IrAlO4 in I4_1md, #109; MS-B86bl; volume per atom 10 Å^3/atom
TlNiAlF6 in P312; TPSS; theoretical VBM–CBM gap 2.4 eV
Bi4S3Te3 in Cm, #8, +3% equibiaxial strain in (0001); rev-vdW-DF2 (remark: doubtful: it relaxed to a cell whose proportions differ from the given one's by over 8%); theoretical direct band gap 0.226 eV; vs experiment: unstrained Bi2Te1.5S1.5 (alloy, R-3m): band gap 0.2 eV (ARPES at 10-80 K)
COS (carbon oxysulfide) in R3m, #160, external pressure of 3 GPa; DFT (LDA) (remark: without LO-TO splitting); highest phonon wavenumber at q = 0 (without LO–TO splitting) 2027 cm^-1; vs experiment: COS (R3m): highest zone-centre phonon 2004 cm⁻¹ (film, 65 K, infrared transmission at normal incidence)